Simulation summary

## Sc2GeSb2Te7 (P-3m1), (0001)-plane biaxial strain: +1%
r2SCAN+rVV10 results
cell length a: 4.242 Å
c: 23.99 Å
D_calc: 5.770 g cm⁻³
⟨d_NN⟩: 2.957 Å
shortest Te–X distance (X in the first shell): 2.852 Å
longest Te bond length in the first coordination shell: 3.160 Å

## KNaTl2Br4 (P2/m)
PBEsol results
bulk modulus B: 19 GPa

## ZrNi2In (Fm-3m), at the lattice parameters of TiNi2In
LAK results
DOS within ~0.2 eV of E_F: 0.707 states/eV per atom
average electron speed at the Fermi level: 3.624 10⁵ m/s
spin polarization near the Fermi level: -8.25 %
largest local spin magnetic moment μ_spin: 0.201 μ_B

## Sr2CaSnSe4 (P2/m)
PBEsol results
remark: doubtful
electron effective mass m*: 0.41 mₑ

## ScNbRuFe (F-43m)
PBEsol results
minimum optical phonon frequency ω_min at the Γ point (imaginary modes negative): 202.3 cm⁻¹

## Mg2LuAg (F-43m)
LDA results
DOS within ~0.2 eV of E_F: 0.631 states/eV per atom
average electron speed at the Fermi level: 4.945 10⁵ m/s

## MgTi2W (P4/mmm)
optB88-vdW results
E_form: 0.0 eV per atom

## Ba6MgZnSe8 (R32)
PBEsol results
elastic tensor component C13: 19.55 GPa
elastic tensor component C33: 69.23 GPa
elastic tensor component C44: 16.29 GPa
ν (Hill average): 0.272
longitudinal wave velocity of the polycrystalline aggregate: 3.613 km s⁻¹
polycrystalline shear wave velocity: 2.022 km s⁻¹

## PdAl2 (Fm-3m)
r2SCAN results
elastic tensor component C44: 43.07 GPa
ν (Hill average): 0.357
longitudinal wave velocity of the polycrystalline aggregate: 5.772 km s⁻¹
polycrystalline shear wave velocity: 2.724 km s⁻¹
Debye characteristic temperature from elastic data: 354.0 K

## Mg2Zn3S4Se (I-4m2)
HSE06 results
calculated lowest direct bandgap: 3.477 eV

## PdGeS4 (P2/m)
r2SCAN results
electron effective mass m*: 0.36 mₑ

## Li2Pb2S3 (C2/m)
r2SCAN+rVV10 results
atomic volume: 22 Å^3/atom

## NiInSn (I4/mmm)
r2SCAN results
D_calc: 8.342 g cm⁻³
⟨d_NN⟩: 2.700 Å
cell length a: 4.389 Å
c: 12.08 Å
average distance from the In site to its 9 nearest neighbors: 2.904 Å

## Fr2K2OCl2 (I4/mmm)
HSE06 results
calculated electronic band gap: 2.2 eV

## Heusler NbNi2Ga (Fm-3m)
HSE06 results
minimum optical phonon frequency ω_min at the Γ point (imaginary modes negative): 137.8 cm⁻¹

## KLiMg2Bi2 (P4mm)
WC results
calculated lowest direct bandgap: 0.436 eV

## Ga4Se3S5 (P1), +2.4% biaxial strain in the (001) plane, other dimensions held
r2SCAN results
static ε_r: 9

## Ca2ZnRu2 (C2/m)
HISS results
DOS within ~0.4 eV of E_F: 0.267 states/eV per atom

## indium vanadate-V, (001)-plane biaxial strain: +1.5%
r2SCAN results
atomic volume: 11 Å^3/atom
observed: unstrained InVO4 (Cmcm): volume = 13.53 Å³/atom (diffraction)

## SnPb3Se2Te2 (Fmm2)
HSE06 results
atomic volume: 32 Å^3/atom

## Ba4Cu2Sb3P (Cm)
PET-MAD-S 1.6 (machine-learned potential) results
minimum optical phonon frequency ω_min at the Γ point (imaginary modes negative): 55.57 cm⁻¹

## Cs6OTe2 (P-3m1)
PBEsol results
static ε_r: 12

## In2AlGaTe4 (Cm)
PBEsol results
highest zone-center phonon frequency of the computed cell: 327.9 cm⁻¹

## Ir7Cu (Fm-3m)
PET-OMat-S (machine-learned potential) results
longitudinal wave velocity of the polycrystalline aggregate: 4.951 km s⁻¹
polycrystalline shear wave velocity: 2.726 km s⁻¹
Debye characteristic temperature from elastic data: 372.8 K